Computed values

Calculations on the (100) surface of TiSiO4 (P-421m) (8.7 Å film) with r²SCAN yield an ionization potential of 8.0 eV. With HSE06, we obtain for rhombohedral La2PtAl6Si4 (R-3m) a density of states within about 0.4 eV of the Fermi level of 0.231 states/eV per atom. With MS1, we obtain for the orthorhombic Mo2Si3C5(010) surface (Imm2) (7.6 Å thick layer) a work function of 5.0 eV. With HSE06, we obtain for the point defect Zr_Cd in zinc-blende CdS (F-43m) (1/16 substitution) (remark: doubtful: the moment doesn't fit the electron count, so bands are partly filled on this k-mesh) a calculated widest gap near the Fermi level of 2.241 eV, a calculated gap between filled and empty levels of 0.000 eV, a net spin moment of the cell of 1.75 μB and a largest spin moment on one atom of 1.019 μB. Experiment gives undoped CdS (sphalerite, F-43m) a band gap of 2.42 eV (298 K). Calculations on the point defect Zn_Sb (5-fold site) in stibnite (Sb2S3) (1/16 substitution) with HSE06+D3(BJ) yield a calculated widest gap near the Fermi level of 1.655 eV and a calculated gap between filled and empty levels of 0.000 eV. In the lab, undoped Sb2S3 (orthorhombic stibnite, Pnma) shows a band gap of 1.7 eV (single crystal, optical absorption). With r²SCAN, we obtain for the point defect Bi_Ta in hexagonal Ta2Nb2MoP5 (P-6m2) (1/6 substitution) a lattice constant a of 3.339 Å, a lattice constant c of 16.65 Å, a mean distance from the doped site to its 6 nearest neighbours of 2.741 Å and a change in volume per atom of 3.175 %. With r²SCAN, we obtain for the rhombohedral Ca4N2ClI(11-20) surface (R-3m) (5.5 Å thick layer) an ionization potential of 3.0 eV. Calculations on rhombohedral In2Ga3AsSb4 (R3m) with r²SCAN yield an energy of formation of -0.3 eV per atom. With HISS, we obtain for GeBi4Te7 (P-3m1) a calculated widest gap near the Fermi level of 1.104 eV and a calculated gap between filled and empty levels of 1.104 eV. Experimentally, it has a band gap of 0.22 eV (0 K, intrinsic conductivity against temperature). Calculations on orthorhombic Hf6CN5 (Cmmm) with HSE06 (remark: doubtful: it includes the strain energy of another functional's geometry) yield an energy of formation of -1.7 eV per atom. With HSE12s, we obtain for triclinic Pb2SnS2Se (P1) a calculated widest gap near the Fermi level of 0.224 eV and a calculated gap between filled and empty levels of 0.224 eV. Calculations on orthorhombic Fe2BiSbO8 (Immm) with r²SCAN (remark: not the ground state) yield a density of 6.811 g/cm³, a mean distance to the nearest neighbour of 2.005 Å, a lattice constant a of 6.316 Å, a lattice constant b of 6.543 Å, a lattice constant c of 6.731 Å and a mean distance from Bi to its 6 nearest neighbours of 2.099 Å.